## HfTi2MoN4 (P3m1), at 4.5 GPa
PBE results
change in volume: -1.550 %

## GaAlN2 (P3m1, #156), under uniaxial strain of +2% in the [11-20] direction, other dimensions fixed
GW (G0W0 from PBEsol) results
calculated smallest direct gap: 4.108 eV

## NiCr3C4 (Pmmm, #47)
PET-OMat-S (machine-learned potential) results
volume: 8.4 Å³/atom

## rhombohedral potassium niobate (R3m, #160)
r2SCAN results
bulk modulus: 125 GPa
observed: KNbO3 (Amm2): bulk modulus 142 GPa (high-pressure X-ray diffraction)

## Zr2Mo3C3Sn2 (P3m1), at 12 GPa
PBE results
density of states within about 0.2 eV of the Fermi level: 0.622 states/eV per atom

## SiP2O7 (P63/m), -1.5% biaxial strain in the (0001) plane
SevenNet-0 (machine-learned potential) results
lowest optical phonon at the zone centre (negative if imaginary): 87.92 cm⁻¹

## InSr2VO6 (P4/mmm)
TPSS results
calculated band gap: 0.00 eV

## cubic Ba2BiTaO6 (Fm-3m, #225)
r2SCAN results
calculated band gap: 2.99 eV
observed: Ba2BiTaO6 (R-3): band gap 3.2 eV (film, 40 nm, optical absorption)

## In2Ga3AlN6 (Pm, #6)
HSE06@PBE results
calculated band gap: 1.59 eV

## Y3InN4 (Pm-3m, #221), at the lattice parameters of Sc3InN4
PET-MAD-S 1.6 (machine-learned potential) results
shear modulus (Hill average): 176.7 GPa
Young's modulus (Hill average): 452.6 GPa
elastic constant C11: 738.8 GPa
elastic constant C12: 146.6 GPa
elastic constant C44: 123.4 GPa

## TiSiO4 (F-43m)
GW (G0W0 from PBEsol) results
calculated band gap: 7.10 eV

## 3C-silicon carbide, P = 2.5 GPa
PW91 results
calculated smallest direct gap: 4.569 eV
observed: SiC (cubic, F-43m) at ambient pressure: smallest direct gap 6.0 eV (300 K)

## Zr3SnS8, freestanding sheet
GFN1-xTB (tight binding) results
electron effective mass: 0.46 m_e

## Pb2NbSnO6 (Fm-3m, #225)
PBE results
density: 8.505 g/cm³
mean distance to the nearest neighbour: 2.207 Å
lattice constant a: 8.262 Å
mean distance from the Nb site to its 6 nearest neighbours: 2.016 Å

## VPtS2Se2, freestanding sheet, at the lattice parameters of SnPtS2Se2
PBEsol results
calculated band gap: 0.00 eV

## TaNbW2 (F-43m, #216)
LDA results
remark: doubtful: it includes the strain energy of another functional's geometry
formation energy: -0.07 eV/atom